We ran r2SCAN+rVV10 on calcium zinc antimonide (Ca2ZnSb2) (I-42d) and found that its formation energy is -0.96 eV atom⁻¹. We ran PET-MAD, by classical dynamics at 300 K on intermetallic Zr2Ni7 (C2/m) (temperature: 1600) and found that its linear thermal expansion coefficient at 300 K from molecular dynamics with a universal interatomic potential is 11.4 10⁻⁶/K. When gallium aluminum nitride (GaAl2N3) (Cmc2_1) is calculated with HSE06, the calculated band gap E_g is 4.80 eV. In experiments on GaAl2N3 (alloy, P63mc), the band gap is 4.87 eV (film, optical transmittance and reflectance). When CsW6O16F5 (P1) is calculated with HSE06+D3, the calculated band gap E_g is 4.07 eV. When AgS (Pbca) is calculated with HSE06, the calculated band gap E_g is 1.73 eV. We ran r2SCAN on the point defect V_O^0 in actinium rhodium oxide (Ac5Rh2O12) (C2/m) and found that its net magnetic moment of the vacancy supercell relative to the pristine supercell is -2.01 Bohr magnetons. We ran HSE06 on BaPbBi4NiTiSi12O36 (P312) and found that its calculated min. direct gap is 2.74 eV. We ran r2SCAN on K3Sr2Ca2Bi3F20 (Amm2) and found that its calculated band gap E_g is 5.06 eV. When La2MgSiO6 (R-3) is calculated with HSEsol, the average volume per atom is 10.8 Å^3/atom. We ran r2SCAN on the (10-1) surface of In2SnO5 (C2/c) and found that its surface formation energy is 1.20 J m⁻². We ran r2SCAN on Mg3BiN (Pm-3m) and found that its net spin moment is 0.00 μB per atom. When indium aluminum antimonide (In3Al7Sb10) (C222) is calculated with r2SCAN+rVV10, the formation energy is -0.23 eV atom⁻¹. When lithium strontium technetium oxide (LiSr2TcO6) (I4/m) is calculated with HSE06, the calculated band gap E_g is 2.27 eV. When LiScHf4Zr15O39 (P1) is calculated with r2SCAN, the formation energy is -3.66 eV atom⁻¹. We ran r2SCAN on CsTiTa2W8Si22N44 (Pm) and found that its formation energy is -1.14 eV atom⁻¹. We ran r2SCAN+rVV10 on potassium sodium indium iodide (K3Na2In4I9) (I4/mmm) and found that its formation energy is -1.08 eV atom⁻¹. We ran r2SCAN on titanium nitride (Ti8N5) (P-4m2) and found that its average volume per atom is 11.5 Å^3/atom. When a (2-1-12)-oriented intermetallic Ag7Au2 surface (P-31m) is calculated with r2SCAN, the surface formation energy is 1.02 J m⁻². When the (001) face of barium beryllium zirconium oxide (Ba2Be2ZrO6) (C2/m) is calculated with the study of adsorption in HSE06+D4 (starting from r2SCAN's structures), the fluorine adsorption energy E_ads at the HSE06-D4 level is 1.20 eV. We ran HSE06 on iron hafnium telluride (FeHfTe) (F-43m) and found that its calculated band gap E_g is 1.83 eV. We ran HSE06 on RbSr3Cu11CoO16 (Cm) and found that its net spin moment is 0.22 μB per atom. We ran r2SCAN+rVV10 on cesium scandium zirconium nitride (CsSc3Zr4N8) (R-3m) and found that its average volume per atom is 13.0 Å^3/atom. We ran HSE06 on calcium zinc oxide (Ca3ZnO4) (P2/m) and found that its calculated min. direct gap is 4.36 eV. When niobium molybdenum oxide (NbMo2O3) (P4/mmm) is calculated with PBEsol, the average volume per atom is 11.6 Å^3/atom. We ran HSE06 on YCu2ScTe2Se2 (R3m) and found that its average volume per atom is 25.2 Å^3/atom. When potassium lanthanum gold arsenide (KLaAuAs) (P4/mmm) is calculated with r2SCAN+rVV10, the net spin moment is 0.00 μB per atom. When LaAg2Cd8In (I41/amd) is calculated with r2SCAN, the net spin moment is 0.00 μB per atom. When the (010) surface of Ag2HgSiSeS3 (Cm) is calculated with the study of adsorption in HSE06 (starting from r2SCAN's structures), the HSE06 adsorption energy of CO is -0.28 eV. When strontium oxide (Sr8O7) (Cmme) is calculated with r2SCAN+rVV10, the shear elastic modulus is 51 GPa and the Young's modulus is 125 GPa. When Tb3Au3GeSb3 (R3c) is calculated with r2SCAN, the formation energy is -0.88 eV atom⁻¹. When indium gallium arsenide (In4GaAs5) (Imm2) is calculated with HSE06, the calculated band gap E_g is 0.51 eV. In experiments on Ga0.2In0.8As (alloy, F-43m), the band gap is 0.51 eV (film, 300 K, direct; epitaxial single crystal on (100) GaAs, n = 1e17-1e18 cm-3, electroreflectance). When a (10-13)-oriented intermetallic NiPt2Be3 surface (P-3m1) is calculated with r2SCAN, the work function φ is 5.13 eV.